Al4TeSe2S (P3m1) / PBEsol0 / calculated widest gap near the Fermi level 1.875 eV / calculated gap between filled and empty levels 1.875 eV
ilmenite-type lithium niobate (R-3), Na(Li) center, on 1 of 8 sublattice sites / DFT-LDA / calculated widest gap near the Fermi level 3.882 eV / calculated gap between filled and empty levels 3.882 eV [lab value: undoped LiNbO3 (R3c): band gap = 4.0 eV (approximate value)]
SrBaS2O6 (Pm) / PBE+D3(BJ) / calculated widest gap near the Fermi level 4.409 eV / calculated gap between filled and empty levels 4.409 eV
In2GaAl2P5 (R3m), Zn substituting for In (site 1 of 2), 1 in 8 / DFT (PBEsol) (remark: doubtful: the moment doesn't fit the electron count, so bands are partly filled on this k-mesh) / calculated widest gap near the Fermi level 1.069 eV / calculated gap between filled and empty levels 0.000 eV
KRbH2 (R-3m), Na(K) center, on 1 of 7 sublattice sites / HSEsol / calculated widest gap near the Fermi level 4.024 eV / calculated gap between filled and empty levels 4.024 eV
SnMg2SiN4 (I-4), In(Si) center, on 1 of 4 sublattice sites / PBE+D3 / calculated widest gap near the Fermi level 2.039 eV / calculated gap between filled and empty levels 0.000 eV
Cs2IBr (P4/mmm), Te(Br) center, on 1 of 8 sublattice sites / HSE06 hybrid DFT / calculated widest gap near the Fermi level 2.637 eV / calculated gap between filled and empty levels 1.252 eV / net spin moment of the cell 1 μB / largest spin moment on one atom 0.464 μB
Al3P2As (C222), Se(P) center (site 2 of 3), x_Se = 12.5% / DFT (PBE) / calculated widest gap near the Fermi level 1.235 eV / calculated gap between filled and empty levels 0.000 eV
Ge3Si3N8 (Pm), Vac(Si)^{0} center (site 2 of 3), supercell of 42 atoms / HSE06@PBE / calculated widest gap near the Fermi level 2.272 eV / calculated gap between filled and empty levels 1.114 eV / net spin moment of the cell 4 μB / largest spin moment on one atom 0.333 μB
SnZrSr2O6 (I4/m) / mBJ / calculated widest gap near the Fermi level 4.896 eV / calculated gap between filled and empty levels 4.896 eV
stishovite (silica) / LAK / calculated widest gap near the Fermi level 6.779 eV / calculated gap between filled and empty levels 6.779 eV [lab value: optical gap = 8.75 eV (single crystal, 290 K, optical absorption threshold)]
t-zirconia, Ti(Zr) center, on 1 of 8 sublattice sites / DFT-LDA / calculated widest gap near the Fermi level 3.566 eV / calculated gap between filled and empty levels 3.566 eV [lab value: undoped ZrO2 (tetragonal, P42/nmc): band gap = 5.8 eV]